crystal  space group  system  theory  remark  result  experiment
Co31 Hf1 Ho16 Si32  P-42m, No. 111  -  a learned potential, on a structure that the potential relaxed and DFT didn't  -  V_MLIP (MLIP-relaxed geometry, not DFT-relaxed) 14.56 A^3/atom; MLIP formation energy (MLIP-relaxed structure, no DFT relaxation) -0.796 eV atom⁻¹; energy relative to competing phases from a machine-learning potential, on a geometry optimized with the potential but not with DFT 26 meV per atom  -
Hf26Ta4W2C19N13  P4/mmm  -  DFT (r2SCAN)  -  ρ 13.47 g cm⁻³; cohesive energy per atom 7.91 eV atom⁻¹; N(EF) 0.297 per eV per atom  -
La5 Li2 O26 Si6 Y3  P3, No. 143  -  DFT (r2SCAN)  -  ρ 4.81 g cm⁻³; ΔE vs. competing phases 33 meV per atom; cohesive energy per atom 6.61 eV atom⁻¹  -
LiNbO3-type ZnTiO3  -  -  DFT (r2SCAN)  -  mean atomic volume 10.3 A^3/atom  -
Bi12 In19 Ir1 O48  R-3, No. 148  -  HSEsol  -  net spin moment 0.00 Bohr magnetons per atom  -
Cd1 Si1 Te3  I-42d, No. 122  -  G0W0 with spin-orbit coupling  -  calculated energy gap 2.13 eV  -
N4 Sr1 Ta2  Cmcm, No. 63  -  r²SCAN+rVV10  -  ρ 9.64 g cm⁻³; ΔE vs. competing phases -24 meV per atom; cohesive energy per atom 6.75 eV atom⁻¹  -
B2 Cr1 Ga1 O6  R-3, No. 148  -  DFT (r2SCAN)  -  formation energy per atom -2.43 eV atom⁻¹  -
O3 W1  Pmn2_1, No. 31  -  r²SCAN+U  -  calculated Eg^dir 3.08 eV  O3 W1 (P21/c): smallest direct gap 3.5 eV (direct optical gap, photoelectrochemical)
(100) Br9 Ca1 Cs3 Sn2 surface  Ima2, No. 46  another cut  r²SCAN+rVV10  -  surface energy σ 0.20 J/m2  -
(211) L12 Hf3Al surface  -  -  DFT (r2SCAN)  -  surface energy σ 2.11 J/m2  -
Fe3 Ti2 Zn1  P-3m1, No. 164  -  DFT (r2SCAN)  -  formation energy per atom -0.10 eV atom⁻¹  -
Ag2 Hf1 Pd2  Cmcm, No. 63  -  DFT (PBEsol)  -  mean atomic volume 16.3 A^3/atom  -
In1 P2 Y1  P3m1, No. 156  -  r²SCAN+rVV10  -  mean atomic volume 24.7 A^3/atom  -
Al1 C1 N1 Si1  Pca2_1, No. 29  carriers: holes  hybrid DFT (HSE06)  -  minimum effective mass of holes over all directions at the HSE06 level 0.49 m_e; assured valence-band density of states effective mass at the HSE06 level 1.85 m_e; p-type Fermi surface complexity factor calculated with the HSE06 hybrid functional 2.6; assured HSE06 complexity factor for holes 2.6; minimum vertical separation between the two highest valence bands near the VBM (HSE06) 0.01 eV  -
(310) Li3 Ta1 Te4 surface  P-43m, No. 215  -  r²SCAN+rVV10  may be polar  surface energy σ 0.35 J/m2  -
2H delafossite CuAlO2  -  -  r²SCAN+U  -  shear modulus G 83 GPa; Young's modulus E 218 GPa  -
Ir1 Os1 S1 Sb1 Se1 Te1  Pc, No. 7  -  DFT (r2SCAN)  -  net spin moment 0.00 Bohr magnetons per atom  -
(010) N1 Ni3 surface  Cmmm, No. 65  -  DFT (r2SCAN)  -  work function Φ 5.09 eV  -
RbZr2OTe2  P-3m1  -  r²SCAN+rVV10  -  net spin moment 0.00 Bohr magnetons per atom  -
(112) Pt2 Sc2 Sn1 Te1 surface  P-4m2, No. 115  -  r²SCAN+rVV10  -  surface energy σ 1.51 J/m2  -
Bi1 O2  P2/c, No. 13  -  hybrid DFT (HSE06)  -  calculated Eg^dir 1.69 eV; bandgap calculated with spin–orbit coupling (SOC) 1.10 eV  Bi1 O2 (monoclinic, C2/c): optical gap 2.0 eV (powder, UV-Vis diffuse reflectance); Bi1 O2 (C2/c): band gap 2.0 eV (powder)
Al4 Mo1 Nb1 Y1  I-4m2, No. 119  -  DFT (r2SCAN)  -  net spin moment 0.00 Bohr magnetons per atom  -
Ba1 Cd1 Nd1 P1 Se2  Cmcm, No. 63  -  DFT (r2SCAN)  -  bulk elastic modulus 44 GPa  -